With HSE06, we obtain for CdBaOSe (space group Pm) (on the lattice of BaHgOSe) a theoretical E_g (direct) of 1.236 eV.
Calculations on the lanthanum bismuth aluminum oxide LaBiAl2O6 (space group P-3m1) with vdW-DF2 yield a theoretical E_g (direct) of 2.583 eV.
With r²SCAN, we obtain for Zn5Se4Te (space group I-4m2) (+3% shear strain between [110] and [001]) a theoretical E_g (direct) of 1.535 eV.
Calculations on the aluminum indium nitride Al3InN4 (space group I4/mmm) (+1.2% uniaxial strain along [001]) with HSE06@PBE yield a theoretical E_g (direct) of 4.663 eV.
Calculations on ZnTlGaO4 (space group R3m) (at 3 GPa) with PBE yield a theoretical E_g (direct) of 0.541 eV.
With rev-vdW-DF2, we obtain for MoWS2Se2 (space group P-6m2) (+1% biaxial strain in the (0001) plane) a theoretical E_g (direct) of 0.451 eV. In the lab, MoWS2Se2 (alloy, P63/mmc) shows an optical gap of 1.74 eV (nanostructure, UV-Vis absorbance).
Calculations on the potassium lead tin oxide K2PbSnO3 (space group C2) (+2% biaxial strain in the (001) plane, other dimensions held) with PBE+D3(BJ) yield a theoretical E_g (direct) of 1.210 eV.
With MS2, we obtain for HfO2 (space group P42/nmc) a theoretical E_g (direct) of 4.986 eV. In the lab, HfO2 (monoclinic, P21/c) shows a smallest direct gap of 5.61 eV (powder, 300 K, diffuse reflectance).
With LDA, we obtain for cubic CaRbBr3 a theoretical E_g (direct) of 4.221 eV.
Calculations on NbTa3As3P (space group C2) with HSE06 (remark: doubtful: the step to a band edge, which was taken from another method's bands, may not hold here) yield a theoretical E_g (direct) of 0.279 eV.
Calculations on AlBN2 (space group P3m1) (+2.25% shear strain between [1-100] and [11-20]) with HSE06@PBE yield a theoretical E_g (direct) of 6.334 eV.
Calculations on the barium strontium titanium oxide BaSrTi2O6 (space group Fm-3m) with SCAN yield a theoretical E_g (direct) of 2.265 eV. Measurements on BaSrTi2O6 (alloy, Pm-3m) find a smallest direct gap of 3.96 eV (film, optical transmittance).
Calculations on Sn2S3Se (space group Pmc2_1) (+2% uniaxial strain along [010]) with LDA yield a theoretical E_g (direct) of 0.678 eV.
Calculations on Al8P3As5 (space group R3m) with PBEsol yield a theoretical E_g (direct) of 1.986 eV.
Calculations on antifluorite Rb2Te (space group Fm-3m) with PBE0@PBE yield a theoretical E_g (direct) of 3.500 eV.
With B3LYP, we obtain for PtHfS2Se2 (space group P2/m) a theoretical E_g (direct) of 1.939 eV.